Ba6 Cu1 O24 Sn8 Sr1 [Cmcm] / r²SCANh (remark: the magnetic order is undecided) / largest atomic moment 0.68 μB / magnetisation 0.02 T / lead of parallel spins over the best other order 0.0 meV per magnetic atom
Au2 Ba1 O4 [I4₁/a] / DFT (r2SCAN) / net moment 0.0 μB per atom
As1 B2 P1 [Pmc2₁], (1 1 0) facet / r²SCAN+rVV10 / surface energy 1.6 J/m²
Ge3 Rb2 S12 Sc12 [C2/m] / DFT (r2SCAN) / energy of formation -1.9 eV per atom
Gd2 Se1 Te2 [R-3m] / DFT (r2SCAN) / volume 34 Å³ per atom
Ag5 Ga3 Te8 [P-4] / DFT (r2SCAN) / volume 31 Å³ per atom
Dy1 Ru1 Si2 [Cmcm] / DFT (r2SCAN) / density 7.58 g/cm³ / energy above competing phases 40 meV/atom / states at Fermi level 0.39 per eV per atom
SnO [Pca21] / hybrid DFT (HSE06) / calculated least direct gap 2.63 eV [measured: SnO (P4/nmm): smallest direct gap 2.5 eV]
Ge1 Rb12 S24 Zn17 [P1], no spin / DFT (r2SCAN) / volume 24 Å³ per atom
chalcopyrite copper thiogallate [I-42d] / hybrid DFT (HSE06) / energy of formation -0.7 eV per atom
Bi2 Ni1 Sm5 [Pbam], (1 1 0) facet, no spin / DFT (r2SCAN) / surface energy 0.9 J/m²
WBS3 [R3m] / HSE06+D3 / energy of formation -0.7 eV per atom
Cu1 K1 S3 Zr1 [Cmcm] / hybrid DFT (HSE06) / calculated least direct gap 1.52 eV / calculated band gap with spin-orbit coupling 1.48 eV [measured: optical gap 1.4 eV (at an unstated temperature, by diffuse reflectance, on a powder), band gap 1.4 eV (powder, diffuse reflectance)]
rock-salt manganese mononitride, (2 1 1) facet / DFT (r2SCAN) / surface energy 2.0 J/m²
Er4 Mg3 Si2 [P2/m], interstitial N (Nᵢ) / DFT (r2SCAN) (remark: 4f moments left out) / binding energy of one added N atom 3.85 eV / volume that one added N atom takes up 0.7 Å³ / change of the cell's net moment with one N atom added 0.00 μB
Ga1 Mg1 Ni2 [Fm-3m], (1 1 1) facet, no spin / DFT (r2SCAN) / surface energy 1.6 J/m²